Simulation summary

[DFT (r2SCAN)] orthorhombic BaAu2In2 (302) (Pnma): surface energy = 0.68 J/m2
[a search for surface states (r2SCAN+rVV10)] CdIn4Sb4S (Imm2) (remark: may differ on a face or cut of like energy; a narrow gap among heavy atoms, without spin-orbit coupling): calculated semilocal surface band gap = 0.11 eV
[a search for surface states (r2SCAN)] monoclinic ordered Ba0.2Sr0.8O (C2/m) (remark: may differ on a face or cut of like energy): calculated reach of empty surface states into the gap = 0.28 eV, calculated reach of filled surface states into the gap = 0.23 eV, calculated part of the gap that surface states fill = 0.51 eV
[r2SCAN+rVV10] triclinic IrSi3P3 (P1): calculated band gap = 1.12 eV; vs measured: IrSi3P3 (Cm): smallest direct gap = 1.8 eV (powder, diffuse reflectance)
[DFT (r2SCAN)] cubic RaHfO3 (211) (Pm-3m): surface energy = 1.39 J/m2
[DFT (r2SCAN)] Ti5N4 (I4/m): density = 5.19 g/cm³, energy above competing phases = 13 meV/atom, cohesive energy = 6.54 eV/atom, states at Fermi level = 0.47 per eV per atom
[r2SCAN+D4] rhombohedral Gd2SeBr2 (0001) (R-3m): surface energy = 0.09 J/m2
[hybrid DFT (HSE06)] HgCd4S5 (I-4): calculated least direct gap = 1.73 eV, calculated band gap with spin-orbit coupling = 1.71 eV, density = 5.27 g/cm³, energy above competing phases = 3 meV/atom; vs measured: HgCd4S5 (phase not stated): density = 5.492 g/cm³ (orthorhombic, X-ray density from lattice parameters)
[DFT (r2SCAN)] Cd3UO6 (P21/c), neutral O vacancy: change of the net moment by a vacancy = 0.00 μB
[DFT (r2SCAN)] orthorhombic Ta3Nb2Ru (Imma): elongation of the equilibrium shape = 1.01, flatness of the equilibrium shape = 1.02, mean surface energy of the equilibrium shape = 2.67 J/m², formation energy of a 5 nm particle = 0.150 eV per atom, sphericity of the equilibrium shape = 0.94
[DFT (r2SCAN)] tetragonal Ti8N5 (112) (P-4m2), slab: large: adsorption energy of CO by r2SCAN = -4.086 eV
[r2SCAN+rVV10] Zr2SnC MAX phase: shear modulus = 89 GPa, Young's modulus = 220 GPa; vs measured: Young's modulus = 178 GPa
[r2SCAN+U+rVV10] arupite (Ni3(PO4)2·8H2O): shear modulus = 34 GPa, Young's modulus = 85 GPa
[the study of doping limits (r2SCAN, against HSE06's band edges)] Mg2ZnO3 (Cmc21): p-type doping limit above the valence-band top = 0.21 eV, n-type doping limit below the conduction-band bottom = -0.805 eV
[DFT (r2SCAN)] orthorhombic Ac3Cd2In3 (Cmcm): mean energy of a set of vacancies = 1.28 eV
[DFT (r2SCAN)] tetragonal Ti2Cu3 (I4/mmm): bulk modulus = 147 GPa
[hybrid DFT (HSE06)] orthorhombic CaLaCr2O6 (Pmn21): calculated band gap = 1.31 eV
[DFT (r2SCAN)] tetragonal Li2SrP2 (I4/mmm): density = 2.93 g/cm³, energy above competing phases = -18 meV/atom, cohesive energy = 3.33 eV/atom
[r2SCAN+rVV10] orthorhombic MgGa2SiN4 (110) (Pmn21), against: TiO2 (remark: about 0.8 eV more on a face of like energy): semilocal ionisation energy = 5.54 eV, semilocal electron affinity = 1.77 eV
[DFT (r2SCAN)] Mg2SnGeP4 (I-4), (102) surface: surface energy = 0.83 J/m2
[DFT (r2SCAN)] tetragonal SrNiSi3 (I4mm): net magnetic moment = 0.00 μB/atom
[DFT (r2SCAN)] hexagonal Mn2Al5 (21-32) (P63/mmc): surface energy = 1.56 J/m2
[hybrid DFT (HSE06)] anti-K2NiF4-type Ca4Bi2O: calculated least direct gap = 1.74 eV, calculated band gap with spin-orbit coupling = 0.86 eV
[DFT (r2SCAN)] orthorhombic YCu6In6 (Immm): formation energy = -0.19 eV/atom